First-principles data

Crystal	Symmetry	Case	Method	Average volume per atom [Å³/atom]	observed
alpha-elemental iron	-	under biaxial strain of +1.5% in the (111) plane	DFT-LDA	11	unstrained Fe (Im-3m): volume = 11.73 Å³/atom (diffraction)
InGaPSb	No. 25	under biaxial strain of +0.8% in the (010) plane	PET-MAD-S 1.6 (machine-learned potential)	27	-
TiNbVN3	No. 187	P-6m2 ordering, 14% unlike pairs	DFT (PBE)	10	-
HfTiC2	No. 166	-	optB88-vdW	11	-
Sn2Ge5Si	No. 160	-	DFT (PBEsol)	25	-
Zr2W3Ti3Si8	No. 25	under uniaxial strain of +1.5% in the [001] direction	DFT (PBE)	16	-
B2 PdAl	-	-	PET-OMAD-S (machine-learned potential)	14	-
NbWCN	P3m1	-	DFT (PBEsol)	11	-
InGaPAs	Cm	-	r2SCAN meta-GGA	24	-
wurtzite boron monoarsenide	No. 186	under biaxial strain of +1% in the (0001) plane	GFN1-xTB (tight binding)	13	unstrained BAs (F-43m): volume = 13.63 Å³/atom (diffraction)
Ba2HgGa2O6	No. 166	-	PBE+D3	18	-
B2 IrAl	No. 221	-	CHGNet 0.3.0 (machine-learned potential)	14	-